Computed values

Within DFT (PBE), CsKO (F-43m) ((111) plane strained biaxially by +0.8%) is found to have a computed lowest direct bandgap of 2.266 eV.
MgScSe2I (I-4m2) (P = 1.5 GPa) was studied in DFT-LDA, where its average volume per atom equals 27.2 Å³ per atom.
Within PET-OMAD-S (machine-learned potential), Ga5AlP6 (P3m1) (+2.25% shear strain between [0001] and [1-100]) is found to have a strain energy of 1.211 meV per atom and a shear stress component of 0.860 GPa.
Within DFT-LDA, GaAlN2 (P3m1) (+1.5% biaxial strain in the (11-20) plane) is found to have a mh* (harmonic average over directions) of 0.597 m₀, a strain energy of 6.253 meV per atom and a mean in-plane normal stress in the tension-positive convention of 6.167 GPa.
MoSn3S8 (R-3m) (-3.6% (11-20) biaxial strain, out-of-plane dimension fixed) was studied in rev-vdW-DF2 (remark: doubtful: differences from other cells or methods may come from unequal k-meshes, smearings or other settings), where its mean density of states in a window of roughly ±0.4 eV centred on EF equals 0.439 states/eV per atom, its spin polarization around the Fermi energy equals 19.65 % and its largest local spin magnetic moment μ_spin equals 0.763 Bohr magnetons.
Within DFT (PBE), Ir is found to have an average volume per atom of 14.4 Å³ per atom. As measured, it has a volume of 14.15 Å³/atom (diffraction).
MnP-type FeP (Pnma) (+4.5% (001) biaxial strain, out-of-plane dimension fixed) was studied in DFT (PBEsol), where its magnetization M equals 0.00 μB per atom.
ordered Ba0.5Sr0.5TiO3 (P4/mmm) (P4/mmm atomic arrangement with 33% mixed pairs) was studied in DFT (PBE), where its total energy with respect to the Fm-3m-ordered phase equals -6.746 meV per atom.
In2MnF4 (I4/mmm) was studied in CHGNet 0.3.0 (machine-learned potential), where its G_Hill equals 9.03 GPa, its Hill-averaged Young's modulus equals 25.01 GPa, its second-order elastic constant C11 equals 63.48 GPa, its second-order elastic constant C12 equals 0.90 GPa, its second-order elastic constant C13 equals 39.73 GPa and its second-order elastic constant C33 equals 88.07 GPa.
SnPtS2Se2 (P-3m1) was studied in HSE06@PBE, where its computed E_gap equals 0.77 eV.
HfNb4C2N3 (R3m) (+1.6% (0001) biaxial strain, out-of-plane dimension fixed) was studied in DFT (PBEsol), where its computed E_gap equals 0.00 eV.
Within DFT (PBEsol), Pd4GeGa (P-6m2) is found to have a mean density of states in a window of roughly ±0.2 eV centred on EF of 0.424 states/eV per atom.
LiIO3 (P63) (+1% uniaxial strain along [0001]) was studied in DFT-LDA, where its average volume per atom equals 12.2 Å³ per atom. When unstrained LiIO3 (P63) is measured, the volume is 13.44 Å³/atom (diffraction).
BaSr2Ru3O9 (Cmmm) was studied in TPSS, where its mean density of states in a window of roughly ±0.4 eV centred on EF equals 0.421 states/eV per atom, its spin polarization around the Fermi energy equals -19.36 % and its largest local spin magnetic moment μ_spin equals 1.386 Bohr magnetons.
ordered Ba0.5Sr0.5PbO3 (P4/mmm) was studied in DFT (PBEsol), where its a-axis lattice constant equals 6.015 Å, its c-axis lattice parameter equals 4.251 Å, its volumetric mass density equals 7.939 g cm⁻³ and its mean NN distance equals 2.299 Å.
Cs2EuAs5 (Cmc2_1) was studied in PBE+U, where its magnetization M equals 0.00 μB per atom.